| crystal | symmetry | system | lab value | method | remark | result |
|---|---|---|---|---|---|---|
| Be3ZnSe4 | P-43m, no. 215 | external pressure of 2.5 GPa | - | DD-RSH-CAM | - | computed E_g 3.96 eV |
| La2Br4ICl | Amm2, no. 38 | - | - | r²SCAN | - | bulk modulus 15 GPa |
| Sb4S4I3Cl | Cm, no. 8 | - | - | rVV10 | - | computed smallest valence-to-conduction band gap at the same k-point 0.857 eV |
| K2ScBiTe4 | P2/m, no. 10 | - | - | SCAN | - | V/N 34.6 Å³ per atom |
| Y2H2Se3S | Pm, no. 6 | - | - | rVV10 | - | bulk modulus 28 GPa |
| InGa2AlP4 | Pmm2, no. 25 | - | - | rVV10 | - | computed E_g 1.42 eV |
| CO2 | Pa-3 | at 6 GPa | CO2 (alpha-CO2 (cubic), Pa-3): highest zone-centre phonon = 2344 cm⁻¹ (film, 65 K, infrared transmission spectroscopy) | HSE06+D3 | without LO-TO splitting | highest phonon wavenumber at q = 0 (without LO–TO splitting) 2487 cm^-1 |
| Ti3Cu4 | I4/mmm, no. 139 | +0.5% uniaxial strain parallel to [001] | - | EAM (force field) | doubtful: it relaxed to a cell whose proportions differ from the given one's by over 8% | wavenumber of the lowest-lying optical phonon at the Brillouin zone centre (negative if imaginary) 97.99 cm^-1 |
| Ni5PtRh2 | I4/mmm, no. 139 | - | - | PBEsol | - | density of states within about 0.4 eV of the Fermi energy 1.666 states/eV per atom; spin polarization near E_F -24.75 %; Γ-point frequency of the computational cell's topmost phonon branch 294.8 cm^-1; maximum spin magnetic moment on a single atom 0.770 μ_B |
| MgCd4S5 | R3m, no. 160 | - | - | HSE06 | - | V/N 24.9 Å³ per atom |
| Cs2CaMgF6 | Fm-3m, no. 225 | - | - | PBEsol | - | ε_s 7.6 |
| Zr2Co2Sn | Cmmm | - | - | MACE-MPA-0 (machine-learned potential) | - | VRH shear modulus G 48.27 GPa; Hill-averaged Young's modulus 126.0 GPa; Hill-averaged Poisson ratio 0.305; v_L (polycrystal) 4.684 km/s; shear sound speed (polycrystalline) 2.481 km/s; Debye temperature from elastic constants 316.5 K |